Relaxed structures from a DFT study of Si (Fd-3m) with V on 0.781% of the Si sites (3.9×10²⁰ cm⁻³); periodic array of neutral dopants, at the undoped r2SCAN lattice

They can include metastable forms, forms that only their symmetry keeps from distorting, and reference structures, such as a clean host or a free molecule. Many lattices were held, and may come from another functional.

A doped cell (127 Si and 1 V atoms, net moment 2.7 μB), relaxed in r2SCAN on the undoped crystal's lattice:
128
Lattice="0 10.8887 10.8887 10.8887 0 10.8887 10.8887 10.8887 0" pbc="T T T"
Si 0.67 0.684 0.691
Si 3.399 3.413 0.691
Si 6.123 6.124 0.679
Si 8.848 8.849 0.679
Si 3.403 0.681 3.4
Si 0.682 3.402 3.401
Si 6.123 3.401 3.402
Si 3.403 6.125 3.403
Si 8.847 6.125 3.403
Si 6.123 8.849 3.403
Si 11.571 8.849 3.402
Si 8.847 11.569 3.403
Si 4.765 4.765 4.763
Si 7.485 7.487 4.764
Si 10.207 10.207 4.763
Si 12.931 12.929 4.764
Si 6.126 0.681 6.124
Si 3.403 3.404 6.124
Si 8.848 3.401 6.126
Si 0.682 6.127 6.126
Si 6.123 6.125 6.126
Si 11.571 6.124 6.126
Si 3.399 8.837 6.115
Si 8.847 8.849 6.126
Si 14.291 8.846 6.124
Si 6.135 11.573 6.115
Si 11.568 11.569 6.124
Si 8.845 14.29 6.126
Si 7.487 4.765 7.485
Si 4.764 7.488 7.486
Si 10.207 7.485 7.485
Si 7.484 10.208 7.486
Si 12.93 10.208 7.486
Si 10.208 12.929 7.487
Si 15.653 12.931 7.486
Si 12.931 15.653 7.487
Si 8.85 0.681 8.847
Si 6.126 3.404 8.847
Si 3.403 6.128 8.847
Si 8.847 6.125 8.847
Si 14.291 6.122 8.847
Si 0.67 8.837 8.843
Si 11.568 8.846 8.847
Si 17.015 8.846 8.847
V 3.403 11.569 8.847
Si 8.844 11.569 8.847
Si 14.291 11.569 8.847
Si 6.135 14.302 8.843
Si 11.568 14.292 8.847
Si 8.847 17.014 8.847
Si 11.559 3.413 8.851
Si 6.135 8.837 8.851
Si 10.2 4.772 10.204
Si 7.494 7.478 10.204
Si 12.931 7.486 10.207
Si 10.208 10.209 10.207
Si 15.653 10.208 10.209
Si 7.484 12.93 10.208
Si 12.93 12.931 10.209
Si 18.375 12.929 10.207
Si 10.207 15.654 10.209
Si 15.652 15.653 10.207
Si 12.93 18.376 10.208
Si 4.815 10.157 10.259
Si 8.849 3.402 11.568
Si 6.124 6.127 11.568
Si 11.57 6.123 11.568
Si 3.406 8.837 11.579
Si 8.845 8.848 11.568
Si 14.292 8.846 11.57
Si 6.135 11.566 11.579
Si 11.568 11.569 11.57
Si 17.015 11.569 11.57
Si 8.847 14.29 11.568
Si 14.291 14.292 11.57
Si 11.571 17.014 11.568
Si 12.934 4.772 12.938
Si 10.209 7.487 12.929
Si 15.654 7.485 12.931
Si 7.494 10.212 12.938
Si 12.931 10.209 12.931
Si 18.376 10.207 12.931
Si 4.764 12.93 12.929
Si 10.207 12.931 12.931
Si 15.652 12.929 12.931
Si 21.089 12.926 12.938
Si 7.485 15.652 12.93
Si 12.929 15.654 12.931
Si 18.374 15.652 12.929
Si 10.209 18.375 12.93
Si 15.648 18.367 12.938
Si 12.93 21.097 12.929
Si 8.847 6.125 14.291
Si 6.124 8.848 14.289
Si 11.57 8.848 14.293
Si 8.847 11.57 14.291
Si 14.291 11.569 14.294
Si 11.571 14.29 14.292
Si 17.012 14.29 14.293
Si 14.291 17.014 14.291
Si 12.934 7.478 15.645
Si 10.2 10.212 15.645
Si 18.383 12.926 15.645
Si 15.648 15.66 15.645
Si 15.652 10.208 15.654
Si 7.487 12.931 15.651
Si 12.93 12.93 15.654
Si 10.209 15.652 15.653
Si 21.098 15.652 15.653
Si 12.929 18.374 15.651
Si 18.374 18.376 15.653
Si 15.652 21.098 15.652
Si 8.849 8.848 17.015
Si 11.559 11.566 17.003
Si 14.295 14.302 17.003
Si 17.012 17.011 17.015
Si 12.879 10.157 18.324
Si 15.703 12.981 18.324
Si 10.21 12.93 18.375
Si 12.93 15.651 18.375
Si 18.383 15.66 18.379
Si 15.652 18.374 18.376
Si 21.089 18.367 18.379
Si 18.375 21.098 18.376
Si 12.879 12.981 21.148
Si 15.653 15.651 21.097
Si 18.376 18.374 21.098
Si 21.099 21.097 21.097
